Calculated properties

Na3LaCl6 (space group R-3) by mBEEF -> hole effective mass (harmonic mean over directions) 3.503 m_e
Ti4MoN4 (space group I4/m), (100)-oriented surface, thickness t = 9.9 Å by DFT (PBEsol) -> work function Φ 3.1 eV
Zr5GaSn3 (space group P6_3/mcm), Hf(Zr) defect (8-fold site), site fraction 1/20 by PET-OMAD-S (machine-learned potential) -> substitutional energy 0.3 eV
Ag6Al, thin (101)-oriented layer, thickness ≈ 9 Å, indexed as {771} in the underlying cubic cell, Au substituted for the outermost Ag by DFT (PBEsol) -> work function Φ 4.5 eV
Sr2ZnGeN (space group P2_1/m) by optB88-vdW (remark: doubtful: it includes the strain energy of another functional's geometry) -> ΔEf -0.7 eV atom⁻¹
CaAsSe3 (space group P1), S substituting for As (site 1 of 2), 1 in 6 by vdW-DF2 (remark: doubtful: the moment doesn't fit the electron count, so bands are partly filled on this k-mesh) -> total magnetic moment per cell 0.780 Bohr magnetons, max. atomic spin moment ms 0.160 Bohr magnetons
ordered Ta0.5Nb0.5NiAl2 (space group Cm), (010)-oriented surface, thickness t = 9.4 Å by DFT (PBEsol) -> surface energy σ 2.0 J/m^2
Cu2HgSiSe4 (space group I-42m), neutral V(Hg) defect, 32-atom cell, μi = μi(pure element) by DFT (r2SCAN) -> energy of formation 0.9 eV
wurtzite-derived Mg2PN3 by optB86b-vdW -> calculated largest gap near EF 3.805 eV, calculated E_gap (HOMO-LUMO) 3.805 eV; vs measured: band gap = 5.0 eV (powder, diffuse reflectance)
ordered Cd0.2Hg0.8Te (space group Imm2) by hybrid DFT (HSE06) -> calculated band gap 0.2 eV; vs measured: Cd0.2Hg0.8Te (alloy, F-43m): band gap = 0.15 eV (295 K, standard empirical value)
hafnon (HfSiO4), Cu(Hf) defect, site fraction 1/8 by SOGGA (remark: doubtful: the cell isn't fully relaxed) -> substitutional energy 13.5 eV
Y2IrSi2, thin (100)-oriented layer, thickness t ≈ 13 Å (ordered-cell indices) by DFT (r2SCAN) -> work function Φ 3.4 eV
Mg2Pd5Au5 (space group C2/m), neutral V(Au) defect (next to 2 Au, 4 Mg and 6 Pd), cell size N_atoms = 36 by DFT (PBEsol) -> DOS within ~0.4 eV of EF 0.425 states/eV per atom
SrPt4As6 (space group C2/c), S(As) defect (site 1 of 3), site fraction 1/24 by optB88-vdW (remark: doubtful: it includes the strain energy of another functional's geometry) -> substitutional energy 0.1 eV
HfZrTaS6, nanosheet by DFT (r2SCAN) -> work function Φ 5.2 eV
Ir3Zn (space group Imm2), (100) surface, 8.2 Å film by DFT (PBEsol) -> mean nearest-neighbour (NN) spacing 2.530 angstrom, film thickness measured between the outermost atomic centers 6.711 angstrom, shortest interatomic distance 2.467 angstrom
Ga6N4PAs (space group P3m1), neutral Ga vacancy (site 1 of 6), 36-atom cell by DFT (LDA) (remark: doubtful: the moment doesn't fit the electron count, so bands are partly filled on this k-mesh) -> total magnetic moment per cell 1.746 Bohr magnetons, max. atomic spin moment ms 0.464 Bohr magnetons
Mg2Y3Au2AgIn (space group Cm) by r²SCAN+SOC -> DOS within ~0.4 eV of EF 0.606 states/eV per atom
chalcopyrite AgAlS2 (space group I-42d), Pt(Ag) defect, site fraction 1/8 by hybrid DFT (HSE06) -> calculated E_gap (HOMO-LUMO) 1.484 eV, total magnetic moment per cell 1 Bohr magnetons, max. atomic spin moment ms 0.580 Bohr magnetons
MnP-type MoAs (space group Pnma) by DFT (PBEsol) -> mean atomic volume 16 Å3/atom
Hf2Co6B (space group P4/mmm), neutral B vacancy, 36-atom cell by DFT (r2SCAN) -> DOS within ~0.4 eV of EF 0.525 states/eV per atom, spin polarization near the Fermi level -75.58 %, total magnetic moment per cell 14.51 Bohr magnetons, max. atomic spin moment ms 1.595 Bohr magnetons
Ag12Al5Ga (space group P-62m) by PET-OMat-S (machine-learned potential) -> bulk modulus K 89 GPa
PdAs2O6 (space group P-31m), (11-20)-oriented surface, thickness t = 4.9 Å by PET-OMat-S (machine-learned potential) -> surface energy σ 0.3 J/m^2
Ca2GaAl2 (space group C2/m), Zn(Ga) defect, site fraction 1/6 by AM05 -> DOS within ~0.4 eV of EF 0.497 states/eV per atom